Computed values

When CoY2SiGe (C2/m, monoclinic) is calculated with DFT-PBE, the magnetic moment is 0.00 Bohr magnetons per atom.
In experiments on GeBi2Te4 (R-3m), the volume is 29.61 Å³/atom (diffraction). When GeBi2Te4 (I-4m2, tetragonal) is calculated with DFT-PBE, the volume is 34.0 Å^3/atom.
In the lab, ZnMn3C (perovskite, Pm-3m) shows a saturation moment per atom of 0.948 μB (printed per Mn atom). We ran PW91 on antiperovskite ZnMn3C (ferromagnetic) and found that its magnetic moment is 1.37 Bohr magnetons per atom.
When LiCaAlF6 (P-31c) is calculated with DFT-PBE, the heat of formation is -3.58 eV per atom.
We ran DFT (LDA) on AgAuB2C2 (P-3m1) (-3% biaxial strain in the (0001) plane) and found that its density of states within about 0.2 eV of the Fermi energy is 0.250 states/eV per atom.
When Al3Ga2InN6 (Cm, monoclinic) (biaxial ε_∥ = +2.4%, (010) plane) is calculated with DFT-PBE (remark: doubtful), the reciprocal of the direction-averaged inverse hole effective mass is 0.599 m0.
When PtPdTe2 (P-3m1, trigonal) is calculated with DFT-PBE, the lowest zone-centre optic mode frequency (negative when imaginary) is 60.61 1/cm.
We ran DFT-PBEsol on Al2B2N3Sb (Amm2, orthorhombic) (P = 4 GPa) and found that its longest B–X distance (X = first-shell neighbor) is 1.453 Å and its relative change in volume ΔV/V_0 is -4.835 %.
When Sc2InN3 (I4/mmm) is calculated with MACE-MPA-0+D3(BJ) (machine-learned potential), the volume is 11.7 Å^3/atom.
When Ge (diamond cubic, Fd-3m) is measured, the density is 5.323 g/cm³ (293 K). When germanium (I4/mmm, tetragonal) (I4/mmm before relaxation) is calculated with DFT-PBEsol, the theoretical density is 6.572 g/cm^3, the average nearest-neighbour interatomic distance is 2.902 Å, the lattice parameter a is 3.556 Å, the c-axis lattice parameter is 2.902 Å and the minimum distance from Ge to any other atom is 2.902 Å.
We ran PET-OMat-S (machine-learned potential) on NiPtGeSi (Pm, monoclinic) (biaxial ε_∥ = -1%, (010) plane) and found that its volume is 14.4 Å^3/atom.
We ran PET-MAD-S 1.6 (machine-learned potential) on rock-salt scandium nitride (Fm-3m, cubic) (under uniaxial strain of +1.5% in the [001] direction, other dimensions fixed) and found that its lowest zone-centre optic mode frequency (negative when imaginary) is 318.7 1/cm.